* tetragonal ordered ZnS0.5Se0.5 [No. 115]: PET-MAD-S 1.6+D3(BJ) (machine-learned potential) (remark: without LO-TO splitting) highest zone-center phonon 290 cm⁻¹
* orthorhombic Mo2C, under uniaxial strain of +3% in the [100] direction: PET-MAD-S 1.6 (machine-learned potential) energy relative to the unstrained cell 7.086 meV/atom, uniaxial stress, positive in tension 6.088 GPa
* zincblende GaAs, (110) plane strained biaxially by -1%: GFN1-xTB (tight binding) energy relative to the unstrained cell 1.567 meV/atom, mean in-plane stress, positive in tension -1.061 GPa
* orthorhombic magnesium zinc telluride (MgZn5Te6) [No. 25]: DFT (PBEsol) hole mass (harmonic mean over directions) 0.211 m_e, shear modulus (Hill average) 20.89 GPa, Young's modulus (Hill average) 54.65 GPa, Poisson's ratio (Hill average) 0.308, longitudinal speed of sound in a polycrystal 3.746 km/s
* tetragonal manganese silver zinc nitride (Mn6AgZnN2) [No. 123]: DFT-LDA magnetic moment 0.9 μB per atom
* monoclinic yttrium scandium indium nitride (YSc4In3N8) [No. 6]: HSE06 hybrid DFT calculated band gap 2.3 eV
* ordered InSe0.5S0.5, sheet: DFT (PBEsol) (remark: doubtful) electron affinity 4.4 eV
* monoclinic B5N2Sb2As [No. 5]: PET-MAD-S 1.6 (machine-learned potential) (remark: without LO-TO splitting) highest zone-center phonon 864 cm⁻¹
* ScTaInC [P-6m2]: DFT (PBE) density of states within about 0.2 eV of the Fermi level 0.340 states/eV per atom
* rhombohedral ordered InGa0.5Al0.5O3 [No. 146]: GW (G₀W₀@PBEsol) calculated smallest direct gap 3.970 eV
* geversite (PtSb2): DFT-LDA density of states within about 0.4 eV of the Fermi level 0.168 states/eV per atom
* Ca2N [R-3m], at 3 GPa: PET-OMAD-S (machine-learned potential) volume 22 Å³ per atom; vs experimental value: Ca2N (R-3m) at ambient pressure: volume = 24.02 Å³/atom (298 K, diffraction)